Calculated properties

crystal	symmetry	case	lab value	method	computed smallest direct gap [eV]
tetragonal TeS2 (tellurium disulfide)	P41212, tetragonal	-	-	r2SCAN meta-GGA	1.385
trigonal Na3In3SeS5	P31m, trigonal	at 1 GPa	-	GW (G₀W₀@HSE06)	3.428
Ti4PdPt3Ge4	P-43m	-	-	HSE06 hybrid DFT	1.371
SrHfN2	P4/nmm	-	-	GGA-PBEsol	1.406
KHS	Cmcm	-	-	r²SCANh	4.323
tetragonal ordered Ga0.25Al0.75N	P-4m2, tetragonal	-2.4% biaxial strain in the (001) plane	Ga0.25Al0.75N (alloy, wurtzite, P63mc): band gap 5.25 eV (film, 300 K, deep-UV photoluminescence)	sX-LDA	4.425
rhombohedral CB4Cl6O	R3m, rhombohedral	at 3 GPa	-	HSE06+D3(BJ)	5.231
two-layer pseudowollastonite (calcium metasilicate)	-	+1% biaxial strain in the (001) plane	-	evGW0@r²SCAN	7.625